Computed values

RuRh in P4/mmm; mBEEF; cell volume per atom: 13.4 Å³ per atom
MgTiZn2 in Fm-3m; HSE12; cell volume per atom: 16.1 Å³ per atom
cubic zirconium nitride; AM05; cell volume per atom: 11.8 Å³ per atom [measured: volume 11.99 Å³/atom (diffraction)]
HgMg3S2Te2 in R3m; PET-OMat-S (machine-learned potential); cell volume per atom: 29.0 Å³ per atom
Be4ZnS5 in R3m; r²SCAN; cell volume per atom: 15.4 Å³ per atom
Lu2Ag2Se3S in Cm, at 2 GPa; GAM; cell volume per atom: 25.7 Å³ per atom
PtTe in P42/mmc; rev-vdW-DF2; cell volume per atom: 27.5 Å³ per atom [measured: PtTe (P63/mmc): volume 19.93 Å³/atom (diffraction)]
Zn4SSeTe2 in R3m; GGA-PBEsol; cell volume per atom: 24.3 Å³ per atom
TiZrC in R-3m; r²SCAN; cell volume per atom: 15.2 Å³ per atom
Mg2Zr2Cd in I4/mmm; MACE-MPA-0 (machine-learned potential); cell volume per atom: 21.9 Å³ per atom
Ni2AgAu in P2/m; r²SCAN; cell volume per atom: 14.2 Å³ per atom
BaSrZnSeO6 in F-43m; r²SCAN; cell volume per atom: 12.2 Å³ per atom
PbHg3S2Te2 in R3m; r²SCAN+rVV10; cell volume per atom: 32.1 Å³ per atom
PbZn4S3Se2 in C2/m; PET-OMat-S (machine-learned potential); cell volume per atom: 20.5 Å³ per atom
SrPt3Si2 in P6/mmm; GGA-PBEsol; cell volume per atom: 17.3 Å³ per atom
Sc8Zr2ZnHg in I4/mmm; r²SCAN+SOC; cell volume per atom: 23.0 Å³ per atom
MgHgZn2Se4 in P3m1; GGA-PBEsol; cell volume per atom: 24.8 Å³ per atom
Al3PAsSb in P3m1; r²SCAN+D4; cell volume per atom: 23.9 Å³ per atom
YGeTe3 in P-31m; HSE06+D3(BJ); cell volume per atom: 31.2 Å³ per atom
InAlN2 in Cm; r²SCAN; cell volume per atom: 12.8 Å³ per atom
silver hexafluoroantimonate in R-3, at 12 GPa; PBEsol+D3(BJ); cell volume per atom: 11.7 Å³ per atom [measured: AgSbF6 (Ia-3) at ambient pressure: volume 14.70 Å³/atom (diffraction)]
Ca3Sn in Pm-3m; PBEsol+D3(BJ); cell volume per atom: 28.6 Å³ per atom
Ba2Ag5LaSe5S in Cm, -0.5% biaxial strain in the (010) plane; GGA-PBEsol; cell volume per atom: 24.7 Å³ per atom
BaCaAg2As2 in P-3m1, +1% biaxial strain in the (11-20) plane; HSE; cell volume per atom: 25.4 Å³ per atom